Calculated properties

Ne in Im-3m, at 2 GPa / optB86b-vdW / volume 15 Å³ per atom
ilmenite-type ZnGeO3 in R-3 / DFT-PBEsol / formation energy -1.7 eV per atom
AgC$_{4}$P$_{3}$ in No. 46 / r2SCAN+D3(BJ) / theoretical smallest direct gap 0.183 eV
AlB2-type ZrB2 in P6/mmm / DFT-r2SCAN / lattice constant a 3.167 Å / lattice constant c 3.552 Å / density 6.073 g/cm³ / mean distance to the nearest neighbour 2.069 Å / shortest distance from B to its first shell of neighbours 1.828 Å / longest distance from B to its first shell of neighbours 1.828 Å [measured: a = 3.2, c = 3.5 Å (hexagonal), density 6.085 g/cm³ (theoretical density)]
Ca$_{3}$SO$_{6}$ in No. 148 / LAK / mean electron effective mass 0.92 electron masses
CuAgRh$_{4}$ in No. 38 / DFT-HSE06 / theoretical band gap 0.0 eV
AlGa$_{2}$B$_{2}$P$_{5}$ in No. 160, ε_[0001] = +2%, uniaxial / DFT-r2SCAN / mean electron effective mass 0.37 electron masses
CoNb$_{2}$ in No. 164, ε$_{biax}$ = -2% in the (0001) plane / DFT-PBEsol / density of states within about 0.2 eV of the Fermi level 0.897 states/eV per atom / spin polarisation near the Fermi level 24.30 % / largest spin moment on one atom 0.886 μB / magnetocrystalline anisotropy (positive for an easy axis) 0.021 meV/atom / magnetocrystalline anisotropy per volume (positive for an easy axis) 0.232 MJ/m³ / orbital moment of the most magnetic element 0.046 μB
Pb$_{3}$Te$_{2}$Br$_{2}$ in No. 12 / rVV10 / onset of strong absorption (10 per μm) 1.719 eV / reflectance at 589 nm 48.10 % / refractive index at 589 nm 4.713 / extinction coefficient at 589 nm 1.919 / refractive index at 193 nm 1.116 / extinction coefficient at 193 nm 1.305
CoPtPdCu in F-43m / r2SCAN+rVV10 / formation energy -0.1 eV per atom
CaNi3Si2 in P6/mmm, +1% biaxial strain in the (10-10) plane / DFT-PBEsol / volume 14 Å³ per atom
HgTlN3O6 in R3 / mTASK / mean electron effective mass 0.40 electron masses
Pd$_{3}$Sc$_{2}$Y in No. 123 / SCAN / density of states within about 0.2 eV of the Fermi level 0.586 states/eV per atom
AgRb$_{5}$O$_{2}$S in No. 123 / MACE-MPA-0 (machine-learned potential) / bulk modulus 24 GPa
PbAgSeF in No. 129 / DFT-HSE06 / theoretical band gap 2.0 eV
CrNa$_{3}$H$_{6}$ in No. 12 / PBEsol+SOC / largest spin moment on one atom 2.839 μB / largest orbital moment on one atom, in size 0.015 μB
RuTi2O6 in P312 / TPSS / theoretical band gap 0.0 eV
GaIr$_{2}$Ti in No. 139, ε_[001] = -1%, uniaxial / HSE12s / density of states within about 0.2 eV of the Fermi level 0.190 states/eV per atom / mean Fermi velocity 9.033 10⁵ m/s / energy relative to the unstrained cell 1.344 meV/atom / uniaxial stress, positive in tension -3.003 GPa
NbCs$_{2}$O$_{3}$F in No. 107, with the lattice vectors of Rb$_{2}$NbO$_{3}$F / DFT-r2SCAN / hole mass (harmonic mean over directions) 1.626 m_e
LaCdPb in P63mc / LAK / formation energy -0.5 eV per atom
Al$_{2}$GaBAs$_{4}$ in No. 44 / PET-OMat-S (machine-learned potential) / volume 21 Å³ per atom
brannerite-type V$_{2}$ZnO$_{6}$, ε$_{biax}$ = -3% in the (010) plane / DFT-r2SCAN / hole mass (harmonic mean over directions) 1.200 m_e / energy relative to the unstrained cell 9.953 meV/atom / mean in-plane stress, positive in tension -5.113 GPa
NaCl-type InTe, ε_[111] = -2.4%, uniaxial / AM05 / density of states within about 0.2 eV of the Fermi level 0.468 states/eV per atom / mean Fermi velocity 9.851 10⁵ m/s / energy relative to the unstrained cell 2.085 meV/atom / uniaxial stress, positive in tension -0.961 GPa
Pb$_{2}$TeSe in No. 99 / TM (remark: doubtful: it includes the strain energy of another functional's geometry) / formation energy -0.3 eV per atom
TiAg$_{2}$Br$_{6}$ in No. 148 / vdW-DF-C09 (remark: doubtful) / mean electron effective mass 1.33 electron masses
IrTeBr in No. 59 / DFT (LDA) / density of states within about 0.2 eV of the Fermi level 0.193 states/eV per atom
Ni$_{2}$ZrSc$_{3}$ in No. 123, with the lattice vectors of Sc$_{3}$ZrPd$_{2}$ / DFT-PBEsol / density of states within about 0.2 eV of the Fermi level 1.081 states/eV per atom
LiCdInTe2Se in P1, P1 order with 56% unlike pairs / GW (G0W0 from HSE06) / theoretical band gap 2.1 eV
ZnAg$_{2}$Sc in No. 225 / DFT-PBEsol / formation energy -0.2 eV per atom
Cs$_{2}$SeCl$_{2}$Br$_{4}$ in No. 139 / MACE-MPA-0+D3(BJ) (machine-learned potential) / lowest optical phonon at the zone centre (negative if imaginary) 33.16 cm⁻¹
Pb$_{3}$HgSe$_{2}$Te$_{2}$ in No. 65 / MACE-MPA-0 (machine-learned potential) / volume 32 Å³ per atom
ScTe in No. 194 / LAK / volume 26 Å³ per atom [measured: volume 24.71 Å³/atom (293 K, diffraction)]